We ran DFT (r2SCAN) on the 193Ir Mössbauer spectrum of Fe2IrGe (space group F-43m) and found that its Ir isomer shift relative to Ir metal is -0.05 mm/s and its nuclear quadrupole splitting of Ir is 0.00 mm/s.
When Rh5Zn (space group Cmmm) is calculated with DFT (r2SCAN), the volume is 13.7 Å³ per atom.
We ran DFT (r2SCAN) on Ba2Ag2Ga3 (space group C2/m) and found that its real relative permittivity (n² − k²) at 633 nm is -4.1 and its ε″(633 nm) is 17.
We ran DFT (r2SCAN) on YMg$_5$Rh$_2$ (space group Immm, #71) and found that its ε″ (interband, 0.5 eV) is 67, its ε″ (interband, 0.75 eV) is 61, its ε″ (interband, 1 eV) is 47, its ε″ (interband, 1.25 eV) is 32, its ε″ (interband, 1.5 eV) is 23 and its ε″ (interband, 2 eV) is 12.
We ran DFT (r2SCAN) on LiNdTi$_2$O$_6$ (space group Pmc2$_1$, #26) and found that its Ti NQCC (absolute value) is 16.0 MHz and its maximum titanium nuclear quadrupole resonance (NQR) frequency is 3.38 MHz.
When Ba$_3$Al$_2$(HPO$_3$)$_6$ (space group R$\bar{3}$, #148) is calculated with DFT (r2SCAN), the electron mass m* in the basal (ab) plane is 1.5 m0 and the electron m* (∥ c) is 1.5 m0.
When La$_4$InGa$_2$ (space group R$\bar{3}$m, #166) is calculated with DFT (r2SCAN), the ε″ (interband, 3 eV) is 11 and the ε″ (interband, 5 eV) is 5.8.
We ran DFT (r2SCAN) on YbPtAl (space group Pnma, #62) and found that its C44 is 61.5 GPa, its C55 is 37.2 GPa and its C66 is 32.1 GPa.
When Pd5Pt4Al4 (space group I4/m) is calculated with DFT (r2SCAN), the avg. Bader charge (Pd) is -0.78 e, the avg. Bader charge (Pt) is -1.13 e and the avg. Bader charge (Al) is 2.10 e.
We ran DFT (r2SCAN) on ScPd$_5$Al (space group P4/mmm, #123) and found that its C11 is 205 GPa, its C12 is 120 GPa, its C13 is 127 GPa, its C33 is 199 GPa, its C44 is 66.8 GPa and its C66 is 75.1 GPa.
When Sc$_3$PdO (space group I4/mcm, #140) is calculated with DFT (r2SCAN), the Sc 3d PDOS at E$_F$ (states/eV/Sc atom) is 1.08, the Pd 4d PDOS at E$_F$ (states/eV/Pd atom) is 0.17 and the O 2p PDOS at E$_F$ (states/eV/O atom) is 0.031.
We ran DFT (r2SCAN) on alpha-sodium iridate and found that its volume dependence of the magnetic moment, ∂ln m/∂ln V is 0.08 and its bulk modulus (K) is 105 GPa. Measurements on Na2IrO3 (C2/m) find a bulk modulus of 100.6 GPa (single crystal, Murnaghan refit).